Calculated properties

Compound, Space group, System, Functional, Remark, Result, measured
polar orthorhombic (Pca21) ZrO₂ with Si on 6.25% of the cation sites, -, "film orientation (111), +1% biaxial strain, Zr₃₀Si₂O₆₄ simulation cell, one quasi-random structure", DFT-LDA, not checked against measurements; the polar phase is strongly distorted, a-axis lattice constant 5.236 Å; b-axis length 5.027 Å; c-axis length 5.017 Å, -
anatase TiO2 with 1 Ge for Ti in 16 formula units, -, "stress-free, space group P-4m2, the ideal anatase cell's axes a ≤ b", DFT-LDA, not checked against measurements, a-axis lattice constant 3.733 Å; cell length b 3.733 Å; cell length c 9.479 Å; V/f.u. 33.03 Å^3, -
rock salt AlN with Ca on 25% of the cation sites and Zr on 25% of the cation sites, -, "stress-free, one quasi-random Al24Ca12Zr12N48 cell", r2SCAN+rVV10, not checked against measurements, a-axis lattice constant 4.475 Å, -
"ZrO₂ (polar orthorhombic, No. 29) doped with Ca and Mo on 3.12% and 3.12% of the cation sites respectively", -, "fully relaxed Zr₃₀CaMoO₆₄ supercell, one special quasi-random structure", GGA-PBEsol, not checked against measurements, a-axis lattice constant 5.261 Å; b-axis length 5.054 Å; c-axis length 5.077 Å, -
"AlN with 16.7% cation-site Er doping in the layered-hexagonal (h-BN-type) phase, layers held planar", -, "fully relaxed Al₄₀Er₈N₄₈ supercell, one special quasi-random structure", DFT-LDA, not checked against measurements, a-axis lattice constant 3.377 Å; c-axis length 4.304 Å, -
Zn/Ti co-substituted wurtzite AlN with cation-site fractions of 12.5% Zn and 12.5% Ti, -, "fully relaxed Al₃₆Zn₆Ti₆N₄₈ supercell, one special quasi-random structure", r²SCAN, not checked against measurements, a-axis lattice constant 3.157 Å; c-axis length 5.012 Å, -
"GaN with 16.7% cation-site Y doping in the layered-hexagonal (h-BN-type) phase, layers held planar", -, "lattice-matched in plane to wurtzite (0001), biaxially strained by +1%, one SQS supercell (Ga₄₀Y₈N₄₈)", GGA-PBEsol, not checked against measurements, a-axis lattice constant 3.320 Å; c-axis length 5.000 Å, -
theta-copper dialuminide, -, -, r²SCAN, -, cell parameter a 6.001 Å; unit cell dimension c 4.800 Å, "a = 6.07, c = 4.87 Å (θ)"
TiB₂ (titanium diboride), P6/mmm, -, r²SCAN, -, cell parameter a 3.027 Å; unit cell dimension c 3.228 Å, "a = 3.02, c = 3.21 Å (C32)"
"AlN:Ca,V (16.7 and 8.33 cat%, respectively), layered hexagonal structure with the layers fixed flat", -, "fully relaxed Al₃₆Ca₈V₄N₄₈ supercell, one special quasi-random structure", r2SCAN+rVV10, not checked against measurements, a-axis lattice constant 3.408 Å; c-axis length 4.286 Å, -
Ca₃Hf₂O₇ (Ruddlesden-Popper), -, "Cmc2_1, fully optimized at zero pressure, axes referred to the Ruddlesden-Popper aristotype, a ≤ b", DFT-LDA, this method missed its lab check, a-axis lattice constant 3.966 Å; cell length b 3.966 Å; cell length c 19.468 Å; V/f.u. 153.05 Å^3, -
"Hf₀.₅Zr₀.₅O₂ (polar orthorhombic, No. 29) doped with Sc and Ta on 3.12% and 3.12% of the cation sites respectively", -, "fully relaxed Hf₁₅Zr₁₅ScTaO₆₄ supercell, one special quasi-random structure", DFT-LDA, not checked against measurements, a-axis lattice constant 5.192 Å; b-axis length 4.990 Å; c-axis length 5.009 Å, -
Cu2ScAl, Fm-3m, -, r²SCAN, -, cell parameter a 6.1594 Å, a = 6.199 Å
polar Pca2₁ phase of HfO₂ with 12.5 cat.% B and compensating vacancies on 3.12% of O sites, -, "fully relaxed Hf₂₈B₄O₆₂ supercell, one special quasi-random structure", r²SCAN, not checked against measurements, a-axis lattice constant 5.232 Å; b-axis length 5.093 Å; c-axis length 5.005 Å, -
"Al₀.₇₅Sc₀.₂₅N with 8.33% cation-site Gd doping in the layered-hexagonal (h-BN-type) phase, layers held planar", -, "fully relaxed Al₃₂Sc₁₂Gd₄N₄₈ supercell, one special quasi-random structure", r2SCAN+rVV10, not checked against measurements, a-axis lattice constant 3.457 Å; c-axis length 4.364 Å, -
perovskite CaTiO₃ supercell of 8 formula units with 1 O replaced by N and another 1 by F, -, "lowest-energy configuration found, zero stress, space group P1, pseudocubic axes with a ≤ b ≤ c", GGA-PBEsol, not checked against measurements, "a-axis lattice constant 3.791 Å; cell length b 3.802 Å; cell length c 3.851 Å; V/f.u. 55.50 Å^3; mean angle subtended at a shared anion by adjacent octahedral cations 153.2 deg; largest deviation of α, β or γ from 90° 1.1 deg", -